Calculated properties

1. AsMgPd [Pnma]: r²SCAN net magnetic moment μ 0.0 μ_B/atom
2. PdSe5Si2 [Amm2]: optB86b-vdW calculated E_gap 0.8 eV
3. CrMn3O8Rb [P2/m]: HSE06 calculated E_gap 3.1 eV
4. Ta3Pd2Si3 [Cmcm]: PBE ΔH_f -0.6 eV atom⁻¹
5. F9PaXe [P-1]: r2SCAN+D4 crystal density 5.06 g/cc
6. Cu2InTi2 [I4/mmm]: r²SCAN net magnetic moment μ 0.0 μ_B/atom
7. BiNpTe [I4/mmm]: r2SCAN+rVV10 maximum on-site magnetic moment 3.89 μB, magnetization 0.00 T, magnitude of the spin polarization at the Fermi level 0.0 %, min(E_non-FM) − E_FM -6.5 meV per magnetic atom
8. CsF12Na3Th2 [R3]: r²SCAN elastic shear modulus 9.4 GPa, elastic modulus (E) 24.6 GPa
9. CrSSb [P213]: r2SCAN+rVV10 mean atomic volume 20 Å³ per atom
10. chalcopyrite P2SnZn [I-42d]: r²SCAN crystal density 4.52 g/cc, energy relative to competing phases -27 meV atom⁻¹, cohesive energy 3.15 eV atom⁻¹; vs measured: density 4.53 g/cm³ (chalcopyrite, from lattice constants)
11. Mn3Rb2Se4 [C222]: HSE06 calculated minimum direct band gap 2.97 eV
12. InNi2SbTi2 [P-4m2]: r²SCAN net magnetic moment μ 0.0 μ_B/atom
13. LaO9Ta3 [P4/mmm]: r²SCAN crystal density 7.44 g/cc, energy relative to competing phases 68 meV atom⁻¹, cohesive energy 7.35 eV atom⁻¹
14. EuMg2 [P63/mmc]: PBE ΔH_f -0.1 eV atom⁻¹
15. Al3Te5Tl [P21/m]: r2SCAN+rVV10 mean atomic volume 33 Å³ per atom
16. Cl4O25W9 [Amm2]: r²SCAN net magnetic moment μ 0.0 μ_B/atom
17. BaMg2P2 [P-3m1]: r²SCAN bulk modulus B 55 GPa
18. FeMg2Sb2 [I-42d]: r²SCAN ΔH_f -0.1 eV atom⁻¹
19. chalcopyrite BeN2Si [I-42d]: PBE crystal density 3.19 g/cc, cohesive energy 5.91 eV atom⁻¹; vs measured: BeN2Si (wurtzite, P63mc): density 3.24 g/cm³ (calculated from lattice parameters, X-ray)
20. PbPt8Re [P4/m]: PBE elastic shear modulus 44 GPa, elastic modulus (E) 124 GPa
21. MnP-type FeS [Pnma], double counting: following, kelvin: 600: PBEsol+DMFT at 600 K, paramagnetic calculated energy gap of the paramagnetic state from dynamical mean-field theory 0.7 eV, largest long-lived local moment along one axis in paramagnetic DMFT 3.7 μB, maximum instantaneous local moment along a single axis (DMFT) 3.71 μB; vs measured: FeS (phase not stated): band gap 0.1 eV
22. CdN3O6Rb [R3]: PBE mean atomic volume 15 Å³ per atom; vs measured: volume 14.11 Å³/atom (diffraction)
23. F7Si2 [C2/m]: r2SCAN+D4 crystal density 2.34 g/cc, energy relative to competing phases 35 meV atom⁻¹
24. Co3GeSi2 [Pmc21]: r²SCAN ΔH_f -0.3 eV atom⁻¹